HfNbO4 (P21) was studied in TPSS, where its computed bandgap energy equals 0.00 eV.
Within DFT-PBEsol, WMo5 (P4/mmm, #123) (uniaxially strained by -1.6% along [001]) is found to have a computed bandgap energy of 0.00 eV.
A sheet of MoSeTe (+1.2% uniaxial strain in its plane, at right angles to a shortest lattice vector) was studied in DFT-PBE, where its computed bandgap energy equals 1.12 eV.
Within DFT (LDA), In4Al2P3Sb3 (P3m1, #156) is found to have a computed bandgap energy of 0.00 eV.
Within GW (G0W0@PBE), LiSbS2 (R-3m, #166) is found to have a computed bandgap energy of 1.40 eV.
Within PBE+D3, willemite-II silicon nitride (ε_biax = -1% in the (111) plane) is found to have a computed bandgap energy of 4.09 eV. Experimentally, unstrained Si3N4 (amorphous) has a band gap of 5.0 eV (stoichiometric).
Within HSE06@PBE, In2GaAlS6 (P-6m2, #187) (0.5 GPa) is found to have a computed bandgap energy of 1.07 eV.
aluminum arsenide was studied in GW (G0W0@PBEsol), where its computed bandgap energy equals 2.02 eV. In experiments on AlAs (F-43m), the band gap is 2.16 eV (298 K).
Within DFT (LDA), ε-iron (+2.25% (10-10) biaxial strain, out-of-plane dimension fixed) (remark: doubtful) is found to have a computed bandgap energy of 0.00 eV. Experiment gives unstrained Fe (Im-3m) a band gap of 0 eV (a metal, no gap).
yttrium monochloride (R-3m, #166) (lattice fixed to that of ScCl) was studied in vdW-DF-C09, where its computed bandgap energy equals 0.00 eV.
lithium bismuthate (C2/c, #15) was studied in DFT (LDA), where its computed bandgap energy equals 0.88 eV. Measurements on LiBiO3 (Pccn) find an optical gap of 1.7 eV (diffuse reflectance).
ScAl3O6 (R3, #146) (uniaxial ε_[0001] = +3.6%, ε⊥ = 0) was studied in HSE03, where its computed bandgap energy equals 6.88 eV.
Within SCAN, 3C-silicon carbide (F-43m, #216) is found to have a computed bandgap energy of 1.71 eV. Experiment gives it a band gap of 2.42 eV (cubic).
Within r²SCAN+D4, InGaN2 (P-4m2, #115) (ε_biax = +1% in the (001) plane) is found to have a computed bandgap energy of 0.68 eV. Measurements on In0.5Ga0.5N (alloy, wurtzite, P63mc) find a band gap of 1.75 eV (film, 295 K, optical absorption).
Within DFT (LDA), Ni2SiAl (P4/mmm, #123) is found to have a computed bandgap energy of 0.00 eV.
Within optB88-vdW, Sn4SSe7 (P3m1, #156) (lattice fixed to that of Mo4SSe7) is found to have a computed bandgap energy of 0.00 eV.
Mg3Zn3Al4N8 (C2, #5) (uniaxially strained by +3% along [010]) was studied in GLLB-SC, where its computed bandgap energy equals 3.25 eV.
Within PBE0, InAlSb2 (P-4m2) is found to have a computed bandgap energy of 1.94 eV.
Within WC, BaCaZr2O6 (P4/mmm, #123) is found to have a computed bandgap energy of 3.11 eV.
Within PBE0@PBE, AlB3N4 (Imm2) is found to have a computed bandgap energy of 4.71 eV.
Within HSEsol, an ultrathin sheet of TiSSe is found to have a computed bandgap energy of 1.22 eV.
Within GFN1-xTB (tight binding), γ-copper(I) iodide (ε_biax = -1.5% in the (111) plane) is found to have a computed bandgap energy of 2.68 eV. When unstrained CuI (F-43m) is measured, the band gap is 3.0 eV (approximate).
Ga4TeSe2S (P3m1, #156) (-3.6% (0001) biaxial strain, out-of-plane dimension fixed) was studied in PBE+D3(BJ), where its computed bandgap energy equals 0.23 eV.
Within MS2, cubic perovskite lanthanum aluminate (uniaxially strained by -2% along [001]) is found to have a computed bandgap energy of 3.43 eV. Experimentally, unstrained LaAlO3 (perovskite) has a band gap of 5.6 eV (d-state bandgap).
NiAs-type chromium antimonide (uniaxially strained by +2% along [11-20]) was studied in DFT-r2SCAN, where its computed bandgap energy equals 0.00 eV. In the lab, unstrained CrSb (P63/mmc) shows a band gap of 0 eV (metallic, no gap).
Within DFT-PBE, AgCoSn (I4/mmm, #139) is found to have a computed bandgap energy of 0.00 eV.
Cu3AsSe4 (I-42m, #121) (ε_biax = -1% in the (001) plane) was studied in DFT (LDA), where its computed bandgap energy equals 0.00 eV. Experiment gives unstrained Cu3AsSe4 (I-42m) a band gap of 0.88 eV (298 K).
Within rev-vdW-DF2, WMoN2 (P3m1, #156) (+3.6% shear, axes [11-20] and [1-100]) is found to have a computed bandgap energy of 0.00 eV.
In2Ga2N3Sb (P3m1, #156) was studied in DFT (LDA), where its computed bandgap energy equals 0.00 eV.
Within HSE06@PBE, corundum-type In2O3 (R-3c) (+2% biaxial strain in the (0001) plane, other dimensions held) is found to have a computed bandgap energy of 2.07 eV. In the lab, unstrained In2O3 (corundum type, R-3c) shows a band gap of 3.0 eV (approximate).
Within DFT-r2SCAN, SnGePb6 (P-42m, #111) is found to have a computed bandgap energy of 0.00 eV.
Within DFT (LDA), GeSi7 (Amm2) (+1% uniaxial strain along [001]) is found to have a computed bandgap energy of 0.35 eV.